Measurements on ReCl3 (R-3m) find a formation enthalpy of -263.6 kJ/mol (hexagonal, 298 K). With DFT-LDA, we obtain for ReCl3 [R-3m] an E_form of -0.91 eV atom⁻¹.

With GGA-PBEsol, we obtain for LiLuF4 [I41/a] an E_form of -3.71 eV atom⁻¹.

As measured, Ce2O3 (P-3m1) has a formation enthalpy of -1796.2 kJ/mol, or -3.7233 eV/atom (298 K). Calculations on Ce₂O₃ [P-3m1] with r²SCAN yield an E_form of -3.63 eV atom⁻¹.

With r²SCAN+rVV10, corrected for spin-orbit coupling, we obtain for EuBiW₂O₉ [Pnma] an E_form of -2.38 eV atom⁻¹.

Experimentally, Os2Si3 (Pbcn) has a formation enthalpy of -49.5 kcal/mol (298 K). Calculations on Os₂Si₃ [Pbcn] with GGA-PBEsol yield an E_form of -0.50 eV atom⁻¹.

With BEEF-vdW, we obtain for pyrochlore KOs₂O₆ an E_form of -1.18 eV atom⁻¹.

In experiments on NbF5 (C2/m), the formation enthalpy is -1813.8 kJ/mol (298 K). With OFR2, we obtain for NbF5 [C2/m] an E_form of -3.09 eV atom⁻¹.

As measured, PbCO3 (Pnma) has a formation enthalpy of -700 kJ/mol (cerussite, 298 K). With BLYP, we obtain for aragonite-type PbCO₃ an E_form of -1.41 eV atom⁻¹.

With GGA-PBEsol, we obtain for K₃SmGa₃B₁₂S₁₂I [P6₃22] an E_form of -0.82 eV atom⁻¹.

When MgWO4 (P2/c) is measured, the formation enthalpy is -1535 kJ/mol (monoclinic, 298 K). With HSE06, corrected for spin-orbit coupling, we obtain for wolframite-type MgWO4 [P2/c] an E_form of -2.44 eV atom⁻¹.

With HSEsol, we obtain for perovskite KZnF₃ an E_form of -2.73 eV atom⁻¹.

When GdAlO3 (Pnma) is measured, the formation enthalpy is -1785 kJ/mol (perovskite, 298 K). Calculations on GdAlO3 perovskite [Pnma] with B3LYP yield an E_form of -3.58 eV atom⁻¹.

Calculations on MnPd [Pm-3m] with B3LYP yield an E_form of -0.70 eV atom⁻¹.

In experiments on Sc5Pb3 (P63/mcm), the formation enthalpy is -490.4 kJ/mol (high-temperature direct synthesis calorimetry). With BEEF-vdW, with its ensemble's spread, we obtain for Sc₅Pb₃ [P6₃/mcm] an E_form of -0.39 eV atom⁻¹.

Experiment gives Ce3Al (P63/mmc) a formation enthalpy of -22 kcal/mol (298 K). With r²SCANh, we obtain for Ce₃Al [P6₃/mmc] an E_form of -0.35 eV atom⁻¹.

Calculations on Tl₂Hg₃S₄ [C2/c] with SCAN yield an E_form of -0.28 eV atom⁻¹.

Experiment gives Mn3Al2Si3O12 (Ia-3d) a formation enthalpy of -5686.9 kJ/mol, or -2.947 eV/atom (spessartine, 298 K). Calculations on spessartine (Mn₃Al₂Si₃O₁₂) with HSE yield an E_form of -2.71 eV atom⁻¹.

With vdW-DF-cx, we obtain for CuAu-type NbIr an E_form of -0.54 eV atom⁻¹.

Measurements on Cr3Ga (Pm-3n) find a formation enthalpy of -47.1 kJ/mol (give or take 0.019, by high-temperature direct synthesis calorimetry). With RPA, we obtain for A15 Cr₃Ga [Pm-3n] (geometry optimized with r2SCAN) an E_form of 0.06 eV atom⁻¹.

With HSE, we obtain for Ba₄Ga₄SnSe₁₂ [P-42₁c] an E_form of -1.34 eV atom⁻¹.

In experiments on Ni4B3 (Pnma), the formation enthalpy is -179.1 kJ/mol (orthorhombic, 298 K). Calculations on o-Ni₄B₃ with B3LYP yield an E_form of -0.16 eV atom⁻¹.

With GGA-PBEsol, we obtain for BiPS4 [Ibca] an E_form of -0.33 eV atom⁻¹.

Calculations on LuAu₂ [I4/mmm] with LAK yield an E_form of -0.83 eV atom⁻¹.

Calculations on CsCl-type TmAu (geometry optimized with r2SCAN) with RPA yield an E_form of -0.88 eV atom⁻¹.

In experiments on TbN (Fm-3m), the formation enthalpy is -332 kJ/mol (rock salt). With vdW-DF2, we obtain for rock salt TbN an E_form of -1.75 eV atom⁻¹.

Measurements on YAlO3 (perovskite, Pnma) find a formation enthalpy of -1813.4 kJ/mol (298 K). Calculations on YAH (YAlO₃) with BLYP yield an E_form of -3.43 eV atom⁻¹.

With r²SCAN, corrected for spin-orbit coupling, we obtain for ThOSe [P4/nmm] an E_form of -3.22 eV atom⁻¹.

With DFT-LDA, we obtain for Ba₆Ge₂₅ [P4₁32] an E_form of -0.34 eV atom⁻¹.

As measured, LaAl2 (Fd-3m) has a formation enthalpy of -36 kcal/mol (298 K). With vdW-DF-cx, we obtain for cubic Laves phase LaAl₂ [Fd-3m] an E_form of -0.52 eV atom⁻¹.

In the lab, Co2FeGe (Fm-3m) shows a formation enthalpy of -46 kJ/mol (give or take 0.022, at 298 K, by direct synthesis calorimetry). With vdW-DF3-opt2, we obtain for Heusler Co₂FeGe [Fm-3m] an E_form of -0.14 eV atom⁻¹.

In the lab, Cu2Sb (P4/nmm) shows a formation enthalpy of -11.7 kJ/mol, or -0.0404 eV/atom (298 K). With r²SCAN, corrected for spin-orbit coupling, we obtain for Cu₂Sb [P4/nmm] an E_form of 0.03 eV atom⁻¹.

Experiment gives Cr2N (P-31m) a formation enthalpy of -26.3 kcal/mol (298 K). With HSEsol, we obtain for Cr₂N [P-31m] an E_form of -0.38 eV atom⁻¹.